Within DFT-PBEsol, Ba3PbNb2O9 [P6_3/mmc, No. 194] ((0001) biaxial strain, ε = +1%) is found to have a strain normal to the (0001) plane of -0.785 %.

Within MACE-MPA-0 (machine-learned potential), InGa4AlN6 [Cm] (-1% uniaxial strain along [100]) is found to have a volume of 12.1 Å³ per atom.

Within DFT (LDA), HfV3Si4 [Pm] is found to have a density of states within about 0.2 eV of the Fermi level of 0.727 states/eV per atom.

Within PW91, a 2D sheet of GaS (uniaxial ε = -0.8% along the shortest lattice translation) is found to have a calculated band gap of 2.25 eV.

Within PET-OMat-S+D3(BJ) (machine-learned potential), Sb4STe5 [Pm, No. 6] (+3% [001] uniaxial strain) is found to have a volume of 30.9 Å³ per atom.

Ba2Sr2Co3F14 [P-62m, No. 189] was studied in PBE+U, where its volume equals 15.1 Å³ per atom.

FeNi4 [C2/m, No. 12] (+0.8% [100] uniaxial strain) was studied in CHGNet 0.3.0 (machine-learned potential), where its energy relative to the unstrained cell equals 0.283 meV/atom and its uniaxial stress, positive in tension equals 1.121 GPa.

WMoSe4 [P-6m2] (-1.2% biaxial strain in the (0001) plane) was studied in PBE+D3(BJ), where its static dielectric constant equals 14.0.

ZnSiN2 [P3m1] was studied in PET-OMAD-S (machine-learned potential) (remark: without LO-TO splitting), where its highest zone-center phonon equals 999 cm⁻¹.

Within vdW-DF2, MnHg3 [P4/mmm, No. 123] is found to have a density of states within about 0.4 eV of the Fermi level of 0.518 states/eV per atom and a largest spin moment on one atom of 4.240 μB.

ScZnInO4 [R3m, No. 160] was studied in DFT (LDA), where its calculated band gap equals 1.79 eV.

Within MACE-MPA-0 (machine-learned potential), WCrO6 [P4/mmm, No. 123] is found to have a lowest optical phonon at the zone centre (negative if imaginary) of -455.5 cm⁻¹.

Within DFT-PBEsol, HfWO5 [Cm, No. 8] (+1% biaxial strain in (100), no Poisson relaxation) is found to have a calculated smallest direct gap of 0.914 eV.

Within DFT-r2SCAN, AlGaAs2 [Pm, No. 6] (remark: doubtful: it includes the strain energy of another functional's geometry) is found to have a formation energy of -0.53 eV per atom.

Co2Cu [P4/mmm, No. 123] was studied in RPBE, where its formation energy equals 0.74 eV per atom.

Within WC, TaRuCN [P3m1, No. 156] is found to have a density of states within about 0.4 eV of the Fermi level of 0.541 states/eV per atom.

Within r2SCAN+rVV10, Co7GeSi [P3m1] is found to have a magnetic moment of 1.19 μB per atom.

Pb2ZrGeO6 [Amm2, No. 38] ((100) biaxial strain, ε = -3.6%) was studied in DFT-r2SCAN, where its energy relative to the unstrained cell equals 15.25 meV/atom and its mean in-plane stress, positive in tension equals -5.320 GPa.

TaNb5C6 [P-6, No. 174] was studied in MACE-MPA-0 (machine-learned potential), where its bulk modulus equals 264 GPa.

Within PET-OMat-S+D3(BJ) (machine-learned potential), IrCuF8 [Imm2] is found to have a volume of 13.5 Å³ per atom.

Within PBE+D3(BJ), AlB5N6 [R32, No. 155] (+0.8% [11-20] uniaxial strain) is found to have a volume of 9.6 Å³ per atom.

Within DFT-PBEsol, InGaAlN3 [Cc, No. 9] is found to have a hole mass (harmonic mean over directions) of 0.458 m_e.

Al2TeSe [R3m, No. 160] was studied in HSE06@PBE, where its calculated smallest direct gap equals 1.952 eV.

Within revTPSS, L10 MgIn is found to have a density of states within about 0.2 eV of the Fermi level of 0.389 states/eV per atom and a mean Fermi velocity of 13.03 10⁵ m/s.

GeSi3 [Cm, No. 8] was studied in DFT-PBE, where its hole mass (harmonic mean over directions) equals 0.261 m_e.

GeSc2Se2Te2 [I-4m2, No. 119] ((001) biaxial strain, ε = -0.8%) was studied in DFT-PBEsol, where its volume equals 25.1 Å³ per atom.

CoPdNi2Si8 [Cm] (-0.8% biaxial strain in the (001) plane) was studied in DFT-r2SCAN, where its volume equals 13.4 Å³ per atom.

Hf3ZrO8 [Amm2, No. 38] ((010) biaxial strain, ε = -1.5%) was studied in DFT-PBEsol, where its calculated smallest direct gap equals 4.334 eV.

Within DFT-PBEsol, Ge2SbAsTe5 [P3m1, No. 156] ((0001) biaxial strain, ε = +0.5%) is found to have a calculated band gap of 0.00 eV.

MoAl5 [P6_322, No. 182] was studied in DFT-PBE, where its density equals 4.129 g/cm³, its mean distance to the nearest neighbour equals 2.756 Å, its lattice constant a equals 4.912 Å, its lattice constant c equals 8.885 Å and its mean distance from the Mo site to its 12 nearest neighbours equals 2.794 Å. In the lab, MoAl5 (P6322) shows a = 4.912, c = 8.86 Å (diffraction). In the lab, MoAl5 (phase not stated) shows a density of 3.981 g/cm³ (X-ray).

Within DFT-PBEsol, In4ScAlN6 [P3m1, No. 156] (pressure: 10 GPa) is found to have a calculated smallest direct gap of 0.854 eV.

SrAl2TiO6 [Imm2] (-1% biaxial strain in the (010) plane) was studied in DFT-PBE, where its longest distance from Sr to its first shell of neighbours equals 2.476 Å and its strain normal to the (010) plane equals 1.111 %.